Computed values

According to r²SCAN, berlinite aluminium orthophosphate (at 20 GPa) has an orientationally averaged effective hole mass (harmonic average) of 3.106 mₑ.

At the r²SCAN level, monoclinic magnesium metagermanate (MgGeO3) (Cm, No. 8) (+1% uniaxial strain along [100]) shows a cell volume per atom of 10.8 Å³ per atom. Measurements on unstrained MgGeO3 (C2/c) find a volume of 10.88 Å³/atom (293 K, diffraction).

At the AM05 level, cubic dimagnesium plumbide (Mg2Pb) (Fm-3m, No. 225) shows a cell volume per atom of 27.1 Å³ per atom. Experiment gives it a volume of 26.62 Å³/atom (diffraction).

At the GGA-PBE level, trigonal Zr4Al2CN (P-3m1, No. 164) shows a formation energy of -0.92 eV per atom.

At the GGA-PBE level, PtPb (P63/mmc) shows a density of electronic states g(E) within roughly 0.2 eV on either side of the Fermi level of 0.523 states/eV per atom and an average Fermi velocity of 7.458 10⁵ m/s.

At the HSE06@PBE level, trigonal lanthanum lutetium oxide (LaLuO3) (P3m1, No. 156) (-0.75% uniaxial strain along [11-20]) (remark: doubtful: the k-points may have missed a band edge, or a crossing of bands) shows a calculated energy band gap of 5.98 eV. In experiments on unstrained LaLuO3 (perovskite, Pnma), the optical gap is 5.6 eV.

At the GGA-PBE level, NbTa5C6 (P-3m1) shows a cell volume per atom of 11.2 Å³ per atom.

According to GGA-PBEsol, rhombohedral CoPd (R-3m, No. 166) (-1% uniaxial strain along [0001]) has a unit-cell parameter a of 2.644 angstrom, a lattice constant c of 12.55 angstrom, a mass density of 10.84 g/cm3, a mean nearest-neighbour distance of 2.590 angstrom, a d_min(Pd–first shell) of 2.590 angstrom and a longest Pd bond length in the first coordination shell of 2.644 angstrom.

According to HSE, copper monobromide-IV (+1.5% biaxial strain in the (001) plane) (remark: doubtful: the cell may not be fully relaxed) has a calculated minimum direct energy gap of 2.432 eV. Measurements on unstrained CuBr (F-43m) find a band gap of 3.07 eV (1.6 K).

According to GGA-PBEsol, tetragonal Hf2ZrTiSe8 (I-42m, No. 121) (remark: without LO-TO splitting) has an ω_max(Γ) of 282 cm^-1.

According to revPBE, Ba3Sr3Pb2S2 (P-4m2) has a cell volume per atom of 41.3 Å³ per atom.

According to GFN1-xTB (tight binding), monoclinic B3N2As (C2/m, No. 12) (remark: without LO-TO splitting) has an ω_max(Γ) of 1274 cm^-1.